First-principles data

SevenNet-l3i5 (machine-learned potential) gives LuNi2 (space group #227) (lattice fixed to that of ScNi2) a lowest optical phonon frequency at Γ (imaginary shown as negative) of 124.0 cm^-1.

PBEsol predicts that Ag2GeSTe2 (space group #36) (-0.8% [100] uniaxial strain) has a ΔE vs. the undeformed cell of 0.177 meV per atom and a σ (uniaxial, tension positive) of -0.283 GPa.

Experiment gives FeS2 (Pnnm) a volume of 13.61 Å³/atom (diffraction). r2SCAN gives marcasite FeS2 a volume per atom of 13.5 Å^3/atom.

r2SCANh+SOC gives CaSn2S3 (space group P-3m1) (at 1.5 GPa) an E_onset (α = 10 μm⁻¹) of 2.250 eV, a R at 589 nm of 36.54 %, a refractive index at a wavelength of 589 nm of 4.034, an Im(ñ) at 589 nm of 0.297, a refractive index at a wavelength of 193 nm of 1.335 and an Im(ñ) at 193 nm of 2.149.

PBEsol predicts that Li3PSe4 (space group #31) (under biaxial strain of -2.4% in the (010) plane, other dimensions fixed) (remark: doubtful) has an effective mass of electrons of 0.59 mₑ.

PBEsol predicts that PdCo3GeSi3 (space group #146) (under 5 GPa pressure) has a density of states within about 0.2 eV of the Fermi energy of 0.433 states/eV per atom.

HSE06+BSE predicts that cubic TlCaF3 has a median of the optical transition energies of 6.825 eV.

HSE06 predicts that Cd4SSe2Te (space group #160) has a calculated E_gap of 0.00 eV.

PBEsol predicts that Na2YLaTe4 (space group P2/m) has a hole effective mass (harmonic mean over directions) of 0.396 mₑ, a G_VRH of 17.56 GPa, a Hill Young's modulus EH of 44.20 GPa, a Poisson's ratio νH in the Hill approximation of 0.259 and a longitudinal wave speed cL in a polycrystal of 3.260 km/s.

r2SCAN predicts that ZrV2WN2 (space group #51) has a mass per unit volume of 9.469 g/cm^3 and an average nearest-neighbor distance ⟨dNN⟩ of 2.119 Å.

WC predicts that KAuH3 (space group I4/mmm) has a volume per atom of 13.4 Å^3/atom.

GFN1-xTB (tight binding) gives Ge4SiC (space group P3m1) (-1% biaxial strain in the (0001) plane) a volume per atom of 19.3 Å^3/atom.